DFT results

SnSiC2 (P-4m2) (+1.6% biaxial strain in the (001) plane) was studied in PBE, where its calculated minimum direct band gap equals 1.958 eV. Al₂GaN₃ (#164) (+2.4% equibiaxial strain in (101̄0)) was studied in PBEsol, where its calculated minimum direct band gap equals 3.516 eV. Measurements on Al2GaN3 (alloy, P63mc) find a band gap of 4.87 eV (film, optical transmittance and reflectance). Within GW (G0W0@PBE), ordered W₀.₂₅Mo₀.₇₅S₂ (#25) (+3% equibiaxial strain in (010)) is found to have a calculated minimum direct band gap of 1.646 eV. Within HSE06@PBE, GeMg₂O₈SiZn₂ (#44) is found to have a calculated minimum direct band gap of 4.475 eV. monoclinic Br₆K₂Sn (-0.5% equibiaxial strain in (001)) was studied in r2SCAN, where its calculated minimum direct band gap equals 2.211 eV. Within HSE06@PBE, Y3Si6N11 (P4bm) is found to have a calculated minimum direct band gap of 4.511 eV. Within LDA, P₂Ru (#58) (lattice fixed to that of RuAs₂) is found to have a calculated minimum direct band gap of 0.702 eV. GeN₈Si₄Sn (#6) (+3% biaxial strain parallel to (001), zero out-of-plane strain) was studied in GFN1-xTB (tight binding), where its calculated minimum direct band gap equals 1.432 eV. CdPbTe₂ (#12) (-1% equibiaxial strain in (001)) was studied in HSE06, where its calculated minimum direct band gap equals 0.910 eV. Within PBEsol, ClO₃Rb (#11) (lattice fixed to that of KO₃Cl) is found to have a calculated minimum direct band gap of 5.442 eV. Within PBE0@PBE, HfO₂ (#87) is found to have a calculated minimum direct band gap of 7.041 eV. Measurements on HfO2 (phase not stated) find a smallest direct gap of 5.9 eV. ordered BaS₀.₅Te₀.₅ (#166) (+1.5% equibiaxial strain in (0001)) was studied in r2SCAN, where its calculated minimum direct band gap equals 2.371 eV. BaCl₂ (#62) was studied in PBEsol+D3(BJ), where its calculated minimum direct band gap equals 4.763 eV. BaHf₂O₆Pb (#123) was studied in HSE06@PBE, where its calculated minimum direct band gap equals 4.862 eV. Within GW (G0W0@PBE), CuPt-type In₀.₅Ga₀.₅P (under 1.5 GPa pressure) is found to have a calculated minimum direct band gap of 1.576 eV. In experiments on In0.5Ga0.5P (CuPt-ordered, R3m) at ambient pressure, the band gap is 1.85 eV (298 K, ordered alloy, smallest gap observed). zinc-blende CdS (F-43m) (+1.5% biaxial strain in the (111) plane, other dimensions held) was studied in PBEsol0, where its calculated minimum direct band gap equals 2.567 eV. As measured, unstrained CdS (sphalerite, F-43m) has a band gap of 2.42 eV (298 K).